Simulation summary

Task: estimate the DFT (r2SCAN) result for R8 germanium.
Answer: volume per atom 20.9 Å^3/atom
Experiment gives Ge (Fd-3m) a volume of 22.63 Å³/atom (298 K, diffraction).

Q: What does MACE-MPA-0 (machine-learned potential) give for MnSe (manganese monoselenide) in #166 (under biaxial strain of -2% in the (0001) plane)?
A: The volume per atom is 19.6 Å^3/atom.
In the lab, unstrained MnSe (P63mc) shows a volume of 24.70 Å³/atom (diffraction).

Q: What does DFT (LDA) give for AlB₇N₈ in #44 (external pressure of 8 GPa)?
A: The volume per atom is 8.0 Å^3/atom.

Task: estimate the GFN1-xTB (tight binding) result for In4P3As in Cm (+1% biaxial strain in the (010) plane).
Answer: volume per atom 27.2 Å^3/atom